First-principles data

PBEsol run on SrCaAgAs (space group F-43m, No. 216) finished: shear modulus (Hill average) = 27.41 GPa, Young's modulus (Hill average) = 68.56 GPa, elastic constant C11 = 94.73 GPa, elastic constant C12 = 21.38 GPa, elastic constant C44 = 22.53 GPa, Poisson's ratio (Hill average) = 0.251
r2SCAN run on In4NSb3 (space group P3m1, No. 156) (remark: without LO-TO splitting) finished: highest zone-center phonon = 502 cm⁻¹
HSE06 run on rock-salt ScS (space group Fm-3m) finished: volume = 17.4 Å³ per atom; vs measured: volume 17.23 Å³/atom (diffraction)
r2SCAN run on BaAl2Se2Te2 (space group Cccm, No. 66), +2% uniaxial strain along [100] finished: longest distance from Ba to its first shell of neighbours = 3.571 Å, mean transverse strain = -0.504 %